First-principles data

crystal, space group, case, method, remark, result, experiment
WPb2(0001), P6222, 10.2 Å slab, DFT-PBE, -, mean distance to the nearest neighbour 2.871 Å; distance between the film's outermost nuclei 8.175 Å; shortest distance between two atoms 2.724 Å, -
Mo4Se3Te5, Pm, "Bi substituting for Mo (site 3 of 4), 1 in 8", rVV10, -, lattice constant a 6.262 Å; lattice constant b 3.549 Å; lattice constant c 14.04 Å; mean distance from the doped site to its 8 nearest neighbours 3.076 Å; change in volume per atom 4.712 %, -
Ti2Cd, I4/mmm, "Va_Ti^0 defect, Ti-rich case, periodic cell with 27 atoms", AM05, doubtful: it includes the strain energy of another functional's geometry, defect formation energy 3.18 eV, -
Sn4Si3Ge5, Cm, -, PBE+D3(BJ), -, energy of formation 0.10 eV per atom, -
ZrPtSi2, Pmc21, "(010) surface, 6.9 Å film", DFT-PBEsol, -, surface energy 2.51 J/m², -
RuCoNiAl, F-43m, -, DFT-PBEsol, -, volume 11.8 Å³ per atom, -
NaZnF3 (sodium trifluorozincate), Pnma, "(001) facet, 8.1 Å slab", DFT-PBEsol, -, electron affinity 3.57 eV, -
Ta3NbO10, Cm, -, DFT-PBEsol, -, energy of mixing from Ta2O5 and Nb2O5 in the Cmmm structure -0.292 meV/atom, -
SnGeSeTe, R3m, -, DFT-PBEsol, doubtful: the gap is so narrow that the bands may be inverted, hole mass (harmonic mean over directions) 0.239 m_e, -
Pt2GeSi, Pmc21, -, DFT-r2SCAN, -, density of states within about 0.4 eV of the Fermi level 0.247 states/eV per atom, -
stishovite (silicon(IV) oxide), P42/mnm, "(100) facet, 8.5 Å slab", DFT-r2SCAN, -, ionization potential 9.07 eV, SiO2 (amorphous): ionisation energy = 9.4 eV
Mg4Cu3AuSn4, P-43m, -, PET-MAD-S 1.6 (machine-learned potential), -, transverse speed of sound in a polycrystal 2.471 km/s; elastic Debye temperature 299.4 K, -
InAlSbBi(11-20), R3m, 4.6 Å slab, DFT-HSE06, -, ionization potential 5.10 eV, -
rock-salt sodium iodide, -, "Te_I defect, 25% Te substitution", DFT-PBEsol, -, net spin moment of the cell 1 μB; largest spin moment on one atom 0.391 μB, -
CoNiGe2Si2, R3m, "(11-20) surface, 7.8 Å film", DFT-PBEsol, -, density of states within about 0.2 eV of the Fermi level 0.423 states/eV per atom, -
Ta3Al5, P4/mmm, "Ge_Al defect (next to 6 Al and 6 Ta), 1-in-20 replacement", DFT (LDA), doubtful: it includes the strain energy of another functional's geometry, substitution energy 0.61 eV, -
Si3GeO8, P1, -, MACE-MPA-0 (machine-learned potential), -, volume 18.1 Å³ per atom, -
Al2AsBi, R3m, "(11-20) surface, 4.2 Å film", PBE+D3, -, ionization potential 4.91 eV, -
InGa2PSb2(11-20), P3m1, 8.7 Å slab, PBE+D3(BJ), doubtful: it includes the strain energy of another functional's geometry, surface energy 0.54 J/m², -
In5As2Sb3, I-4m2, -, PET-OMAD-S (machine-learned potential), -, energy of formation -0.11 eV per atom, -
vanadium aluminium carbide MAX phase(11-20), -, 5.8 Å slab, PET-OMat-S (machine-learned potential), -, surface energy 2.82 J/m², -
AlN (aluminium nitride), F-43m, -, DFT-r2SCAN, -, volume 10.4 Å³ per atom, AlN (P63mc): volume = 10.43 Å³/atom (diffraction)
MnPtAs(110), F-43m, 6.3 Å slab, DFT-PBEsol, -, net moment 1.34 μB per atom, -
InGa3Se4, P21/m, -, PBE+D3(BJ), -, lattice constant a 6.655 Å; lattice constant b 3.830 Å; lattice constant c 16.15 Å, -
W2MoCrN4, Cm, -, SevenNet-l3i5 (machine-learned potential), -, bulk modulus 321 GPa, -
TaP, P-6m2, "(11-20) surface, 9.9 Å film", DFT-PBEsol, -, mean distance to the nearest neighbour 2.480 Å; distance between the film's outermost nuclei 8.306 Å; shortest distance between two atoms 2.443 Å, -
Ta2NbTe6(010), C2/m, 7.2 Å slab, DFT-PBEsol, -, mean distance to the nearest neighbour 2.637 Å; distance between the film's outermost nuclei 6.370 Å; shortest distance between two atoms 2.582 Å, -
cubic strontium difluoride(311), Fm-3m, 8.8 Å slab, DFT (LDA), -, computed smallest direct gap 5.157 eV, -
BiSb3Te6, Cm, "Va_Te^0 defect (site 4 of 6), 30-atom cell, chemical potentials of the pure elements", PBE+D3(BJ), -, defect formation energy 1.58 eV, -
Ba2PCl(11-20), R-3m, 11.4 Å slab, HSE06@PBE, -, computed band gap 1.47 eV, -
BiSb3Se2Te4, Cm, "I_Te defect (site 1 of 4), 1-in-12 replacement", PBE+D3(BJ), -, lattice constant a 7.465 Å; lattice constant b 4.241 Å; lattice constant c 19.37 Å; mean distance from the doped site to its 3 nearest neighbours 3.194 Å; change in volume per atom 0.926 %, -
Be2GeSiAs4, I-4, "Si_Be^0 defect (site 2 of 2), 40-atom cell, chemical potentials of the pure elements", MACE-MPA-0 (machine-learned potential), -, defect formation energy 0.89 eV, -